Q: What does rVV10 give for SnZnO2 (P4mm) (pressurized to 4.5 GPa)?
A: The calculated smallest direct gap is 1.446 eV.

Q: What does DFT-LDA give for Ga6AsN5 (P31m) ((0001) biaxial strain, ε = +1.6%)?
A: The calculated smallest direct gap is 0.762 eV.

Q: What does DFT-LDA give for fluorite CdF2?
A: The calculated smallest direct gap is 3.158 eV.
In the lab, CdF2 (Fm-3m) shows a smallest direct gap of 8.4 eV.

Q: What does r2SCAN meta-GGA give for TaNb2AsO10 (Pm)?
A: The calculated smallest direct gap is 1.198 eV.

Q: What does B3LYP give for GeTiO4 (F-43m) ((001) biaxial strain, ε = -3%)?
A: The calculated smallest direct gap is 6.363 eV.

Task: estimate the PBE+D3(BJ) result for I-AuBr (+1.2% [001]/[100] shear strain).
Answer: calculated smallest direct gap 1.734 eV

Task: estimate the HSE06 hybrid DFT result for an isolated sheet of ordered Sn0.5Ge0.5Se (+1.5% equibiaxial in-plane strain).
Answer: calculated smallest direct gap 1.785 eV

Q: What does HSE06 hybrid DFT give for YSc2InN4 (P2/m) (+1.5% [100]/[010] shear strain)?
A: The calculated smallest direct gap is 1.849 eV.

Task: estimate the r2SCAN+rVV10 result for ZrPtSe4 (P-3m1) (remark: doubtful: the gap is so narrow that the bands may be crossed or inverted).
Answer: calculated smallest direct gap 0.912 eV

Q: What does GLLB-SC give for KBiZr2O6 (Pmm2) ([010] axis strained by +3.6%, remaining dimensions unchanged)?
A: The calculated smallest direct gap is 5.714 eV.

Q: What does HSE06@PBE give for In6P5As (Cm)?
A: The calculated smallest direct gap is 0.894 eV.

Q: What does DFT-LDA give for Ge2Sc2Se5 (P-3m1)?
A: The calculated smallest direct gap is 0.672 eV.

Q: What does HSE06@PBE give for Ca2ZnN2 (I4/mmm) (-1.2% [110] uniaxial strain)?
A: The calculated smallest direct gap is 1.937 eV.
Measurements on unstrained Ca2ZnN2 (crystalline Ca2ZnN2, I4/mmm) find a smallest direct gap of 1.9 eV (powder).

Task: estimate the rev-vdW-DF2 result for HfPtS4 (P2/m) ((100) biaxial strain, ε = +1.2%).
Answer: calculated smallest direct gap 0.921 eV

Q: What does HSEsol give for a sheet of SnS2?
A: The calculated smallest direct gap is 2.916 eV.

Task: estimate the DFT (PBEsol) result for BaCaW2O8 (I-4) (at 15 GPa).
Answer: calculated smallest direct gap 4.002 eV

Task: estimate the PBE0@PBE result for Ga3PAs2 (Cc) (+1.5% biaxial strain in the (010) plane).
Answer: calculated smallest direct gap 2.046 eV

Q: What does HSE06 hybrid DFT give for orthorhombic LaScO3 (+1.5% [001] uniaxial strain)?
A: The calculated smallest direct gap is 5.809 eV.
As measured, unstrained LaScO3 (Pnma) has a band gap of 6.0 eV (onset of optical conductivity).

Task: estimate the HSE03 result for CdZnV2O7 (C2).
Answer: calculated smallest direct gap 3.594 eV

Task: estimate the r2SCAN meta-GGA result for Pb2ZnCl6 (I4/mmm).
Answer: calculated smallest direct gap 3.418 eV

Task: estimate the PBE0@PBE result for zinc blende Si0.5Ge0.5 ((001) biaxial strain, ε = -0.75%).
Answer: calculated smallest direct gap 3.252 eV

Task: estimate the LAK result for ordered Sc0.5In0.5N (R-3m) ((0001) biaxial strain, ε = +2%).
Answer: calculated smallest direct gap 2.776 eV

Q: What does HSE06@PBE give for ordered Sn0.5Si0.5O2 (Cmmm) (+3.6% [100]/[001] shear strain)?
A: The calculated smallest direct gap is 3.651 eV.

Q: What does HSE06@PBE give for ZnGa2Se4 (Ama2) ((001) biaxial strain, ε = -1%)?
A: The calculated smallest direct gap is 1.761 eV.
Measurements on unstrained ZnGa2Se4 (defective stannite, I-42m) find a band gap of 2.32 eV (single crystal, 298 K, optical absorption).